Cu6NiS7 (P3m1) | r2SCAN | largest atomic magnetic moment 1.04 μ_B | FM stabilisation energy against the most favourable competing order -12 meV per magnetic atom
EuPb2Rb6Te6 (No. 148) | PBE | largest atomic magnetic moment 6.83 μ_B | μ_0M 0.11 T | magnitude of the spin polarization at the Fermi level 80 % | FM stabilisation energy against the most favourable competing order 0.0 meV per magnetic atom
TiCrF5 (No. 12) | PBE | ΔE_f -2.84 eV atom⁻¹
Fe3La4O12 (No. 148) | r2SCAN | ΔE_f -2.71 eV atom⁻¹
westerveldite (FeAs) | PBE with spin-orbit coupling in second variation | m_orb of the most magnetic atom (PBE) 0.052 μ_B
CrF2 (No. 61) | r²SCAN+U+rVV10 | calculated density 4.13 g/cm³ | decomposition energy ΔE_d (compound minus competing phases) 18 meV per atom [measured: CrF2 (P21/c): density = 3.79 g/cm³ (298 K)]
Cs2TaBr6 (I4/mmm) | r²SCAN+rVV10 | ΔE_f -1.57 eV atom⁻¹
Fe2O3 (C2) | r²SCAN+U | calculated density 4.86 g/cm³ | decomposition energy ΔE_d (compound minus competing phases) 46 meV per atom [measured: Fe2O3 (hematite, R-3c): density = 5100 kg/m³]
La2Ca3Sb4 (No. 193) | r²SCAN+rVV10 | magnetic moment 0.00 Bohr magnetons per atom
MnLi3As2 (No. 72) | PBE | atomic volume 17.8 A^3/atom
W2TeSeS2 (No. 31) | r2SCAN | calculated density 8.24 g/cm³ | decomposition energy ΔE_d (compound minus competing phases) 47 meV per atom | cohesive energy (E_coh) 5.03 eV atom⁻¹
Be2Co3Hf (No. 191) | r2SCAN | calculated density 9.19 g/cm³ | decomposition energy ΔE_d (compound minus competing phases) 51 meV per atom | cohesive energy (E_coh) 4.93 eV atom⁻¹ | electronic DOS g(E_F) 0.91 per eV per atom
BiK (No. 14) | r²SCAN+rVV10 | atomic volume 40.0 A^3/atom
Au3Er (No. 221) | PBE | ΔE_f -0.57 eV atom⁻¹
NaY2NbO6 (R3) | r²SCANh | calculated energy band gap 4.91 eV
TaBr2F2 (No. 64) | HSE06 | calculated energy band gap 1.74 eV
NiP2 (No. 14) | PBE | atomic volume 13.7 A^3/atom [measured: NiP2 (C2/c): volume = 14.50 Å³/atom (diffraction)]
BaVF7 (P312) | r²SCAN+U | magnetic moment 0.00 Bohr magnetons per atom
IrCl2F4 (No. 2) | r2SCAN | magnetic moment 0.00 Bohr magnetons per atom
NaK2Se2Br (No. 194) | r²SCAN+rVV10 | atomic volume 31.7 A^3/atom
NpNa5O6 (No. 12) | r2SCAN | ΔE_f -2.27 eV atom⁻¹
ThHoAsSe (No. 160) | r2SCAN | calculated density 9.05 g/cm³ | decomposition energy ΔE_d (compound minus competing phases) 31 meV per atom | electronic DOS g(E_F) 0.50 per eV per atom
BaLiAs3P4 (No. 2) | r2SCAN | ΔE_f -0.49 eV atom⁻¹
Zn4N2ICl (No. 7) | PBE | calculated energy band gap 1.73 eV